crystal	space group	system	theory	remark	calculated lowest direct bandgap [eV]	experiment
(001) WSBr surface	F$\bar{4}$3m, #216	thickness t = 15.1 Å	DFT (LDA)	-	0.466	-
B1 AgCl	-	-	GLLB-SC	-	4.258	smallest direct gap 5.15 eV (single crystal, direct transition at zone centre)
PtS	-	(101)-cut slab, approximately 9 Å thick, with Se on the outermost S sites	DFT-PBEsol	-	0.286	-
Sn$_{3}$S$_{2}$Se$_{4}$	Cm, #8	-	r²SCAN+D3(BJ)	-	1.143	-
(100) InGaAs$_{2}$ surface	Pmn2$_{1}$, #31	thickness t = 8.3 Å	PW91	-	1.057	Ga0.5In0.5As (alloy, F-43m): band gap 0.72 eV (polycrystal, 300 K, direct, n = 5e16 to 2.5e18 cm-3, photoconductivity)
WMoSe4	Pmma	sheet, 1 layer	HSE06@PBE	-	2.025	bulk WMoSe4 (alloy, P63/mmc): smallest direct gap 1.56 eV (optical absorption at room temperature)
(11$\bar{2}$0) CdZnTe$_{2}$ surface	P3m1, #156	thickness t = 4.4 Å	PBE0@PBE	-	3.899	-
(11$\bar{2}$0) Ga$_{2}$Al$_{3}$As$_{5}$ surface	R3m, #160	thickness t = 8.1 Å	DFT-HSE06	-	2.189	-
ZrO$_{2}$	-	(100)-cut slab, around 7 Å in thickness	PW91	-	3.505	-
BN	Fmm2, #42	2D sheet, number of layers: 3	rev-vdW-DF2	-	4.156	BN (hexagonal (h-BN), P63/mmc): smallest direct gap 6.4 eV (film, 300 K, photocurrent spectroscopy)
(110) GaP surface	-	thickness t = 11.5 Å	PBE+D4	-	1.790	bulk GaP (zincblende, F-43m): smallest direct gap 2.78 eV (300 K, at zone centre)
InVC2	P63mc	(10-10) surface, 8.9 Å film	DFT-PBEsol	doubtful: the gap is so narrow that the bands may be crossed or inverted	0.224	-
(11$\bar{2}$0) ScCu$_{2}$AlO$_{4}$ surface	P$\bar{3}$m1, #164	thickness t = 4.5 Å	AM05	-	1.647	-
(001) Na$_{2}$Be$_{2}$O$_{3}$ surface	P2$_{1}$/c, #14	thickness t = 7.4 Å	HSE06@PBE	-	4.639	-
B1 LiH	-	-	WC	-	2.820	-
(100) GeSiO$_{4}$ surface	P$\bar{4}$2$_{1}$m, #113	thickness t = 6.5 Å	HSE06@PBE	-	4.842	-
W2MoSi6	C222	-	DFT-r2SCAN	doubtful: the gap is so narrow that the bands may be crossed or inverted	0.674	-
KI	-	(001)-cut slab, around 11 Å in thickness	optB88-vdW	-	4.111	-
strontiofluorite (SrF$_{2}$)	-	(110) facet, thickness t = 8.2 Å	HSE06@PBE	-	7.566	-
(100) zircon-type YVO$_{4}$ surface	-	thickness t = 3.6 Å	PBE+U	-	3.699	bulk YVO4 (I41/amd): optical gap 4.0 eV (absorption edge, approximate)
GeSb$_{2}$S$_{2}$Te$_{2}$	R3m, #160	-	HSEsol	-	0.387	-
SnS$_{2}$	I$\bar{4}$2d, #122	-	PBE0@PBE	-	3.541	SnS2 (CdI2 type (C6), P-3m1): smallest direct gap 2.88 eV (direct transition, optical absorption)
AgNO$_{2}$	Imm2, #44	-	PBE0@PBE	-	3.987	-
KAuS	Cmcm	(100) surface, 12.5 Å film	DFT-PBEsol	-	1.942	-